DFT results

Ga3BP4 [R3m], uniaxial [0001] strain of +2%, laterally clamped by HSE06 => theoretical Eg 1.6 eV
InAlO3 [P6_3/mmc] by HSE06 => theoretical Eg 4.0 eV
LaGaSeS [Pm] by LC-ωPBE+SOC => theoretical Eg 5.3 eV
body-centered tetragonal zinc monoxide, uniaxial [001] strain of +2.4%, laterally clamped by HSE06 => theoretical Eg 2.3 eV [measured: unstrained ZnO (phase not stated): band gap 3.37 eV (direct, bulk, approximate)]
K3WO3F3 [R3] by MGGAC => theoretical Eg 5.2 eV [measured: K3WO3F3 (phase not stated): band gap 4.3 eV (single crystal, inter-band transition energy)]
Cd4Bi2O [I4/mmm] by HISS+SOC => theoretical Eg 0.0 eV
monoclinic copper germanium sulphide [Cc], biaxial ε∥ = +1.5%, (010) plane by HSE06 => theoretical Eg 1.3 eV [measured: unstrained Cu2GeS3 (Cc): band gap 1.65 eV (powder, 295 K, quantum-efficiency edge)]
Ga2AlN3 [Imm2] by mBEEF => theoretical Eg 3.0 eV [measured: Ga2AlN3 (alloy, P63mc): band gap 4.09 eV (film, photoluminescence peak)]
Pd3Au [Pmm2] by HSE06 => theoretical Eg 0.0 eV
DySBr [Pmmn] by HSE06+D3(BJ) => theoretical Eg 3.3 eV
calcium carbodiimide (CaCN2) [P6_3/mmc] by r2SCAN => theoretical Eg 4.0 eV
HfPdIn [Cmcm] by HSE06 => theoretical Eg 0.0 eV
NbWSi [Pnma] by HISS => theoretical Eg 0.0 eV
TiPtSe3Te [P3m1], using the HfPtSe3Te cell parameters by HSE06+D3(BJ) => theoretical Eg 0.0 eV
B5P3NSb [R3m] by HSE06 => theoretical Eg 0.0 eV
BaWF6 [R-3m], on the lattice of BaPbF6 by HSE06 (remark: doubtful: a missing or small moment may come from starting with too little spin, or none) => theoretical Eg 1.5 eV